SiC in P6$_3$/mmc, +2% uniaxial deformation along [11-20], cell otherwise fixed
functional: PW91
calculated E$_g$: 0.00 eV
experiment: unstrained SiC (hexagonal, P63mc): band gap 3.26 eV

V2TaNbO8 in Imm2, no spin
functional: PBEsol
calculated E$_g$: 0.00 eV

InAl$_2$N$_3$ in P3m1, in the InGa$_2$N$_3$ lattice
functional: PBE
calculated E$_g$: 0.90 eV

tetragonal WO$_3$ in P4/nmm
functional: PBE
calculated E$_g$: 0.58 eV
experiment: WO3 (γ, monoclinic I): band gap 2.6 eV (298 K)

LuSiGeNbO8 in I-4m2
functional: HSE06+D3(BJ)
calculated E$_g$: 4.69 eV

TiSi$_3$O$_8$ in R-3m, -1.5% equibiaxial strain in (11-20)
functional: LDA
calculated E$_g$: 4.27 eV

InGaS2, sheet, on the lattice of InGaSe2
functional: PBE
calculated E$_g$: 1.02 eV

Cd$_5$Ga$_3$ in Pmmm, +3% biaxial strain in (010), no Poisson relaxation
functional: PBEsol
calculated E$_g$: 0.00 eV

alpha-Si3N4 in P31c, -1.5% uniaxial strain along [11-20]
functional: HSE06@PBE
calculated E$_g$: 6.19 eV
experiment: unstrained Si3N4 (P31c): optical gap 5.6 eV (powder, diffuse reflectance edge)

LaRbO$_2$ in R-3m, under an applied pressure of 10 GPa
functional: revPBE+D3(BJ)
calculated E$_g$: 1.09 eV

BAl$_5$N$_5$P in P3m1, +2.4% uniaxial deformation along [0001], cell otherwise fixed
functional: PBEsol
calculated E$_g$: 1.21 eV

MoTe$_2$, sheet, biaxially strained in plane by +1.2%
functional: PBE
calculated E$_g$: 0.99 eV

Fe2AsBr in P-6m2, at 5 GPa
functional: PBEsol
calculated E$_g$: 0.00 eV

cubic KCdF$_3$
functional: HSE06
calculated E$_g$: 5.05 eV

RuNiAl$_2$ in P4/mmm, -1% axial strain in the [100] direction
functional: PBEsol
calculated E$_g$: 0.00 eV

jadeite (NaAlSi2O6) in C2/c, -0.75% biaxial strain in the (001) plane
functional: mBJ
calculated E$_g$: 7.84 eV